Computed values

- Sc2InGe [P21/m]: r2SCAN minimum In–Ge interatomic distance 2.76 angstrom, minimum Sc–Ge interatomic distance 2.81 angstrom
- Mn3FePt12 [P4/mmm]: r2SCAN elastic tensor component C11 320 GPa, elastic tensor component C12 190 GPa, elastic tensor component C13 189 GPa, elastic tensor component C33 322 GPa, elastic tensor component C44 117 GPa, elastic tensor component C66 118 GPa
- CsKTl2Cl4 [P2/m]: r2SCAN+rVV10 average Bader volume of Cs 37.2 Å3, average Bader volume of K 22.7 Å3, average Bader volume of Tl 33.3 Å3, average Bader volume of Cl 36.3 Å3
- EuTiN2 [Pmmn]: r2SCAN imaginary dielectric function ε2 (interband only) at 3 eV 5.6, imaginary dielectric function ε2 (interband only) at 5 eV 6.7
- BiS2 [P21]: r2SCAN+rVV10 dE_g/dP -21.8 meV/GPa, theoretical hydrostatic deformation potential of the gap (dE_g/dlnV) 0.84 eV, theoretical rate of change of the minimum vertical gap with the natural logarithm of volume 0.96 eV, bulk modulus of elasticity 38.6 GPa [measured: BiS2 (monoclinic high-pressure phase, C2/m): bulk modulus = 35.5 GPa (powder XRD in diamond anvil cell)]
- Heusler Co2MnSb [Fm-3m]: r2SCAN reflectance at a wavelength of 450 nm 52 %, reflectance at a wavelength of 550 nm 51 %, reflectance at a wavelength of 633 nm 41 %, reflectance at a wavelength of 650 nm 39 %
- MgB4 [Pnma]: r2SCAN VB1–VB2 splitting 1.91 eV
- Zr2O [P-31m]: HSE06 theoretical bandgap energy 0.00 eV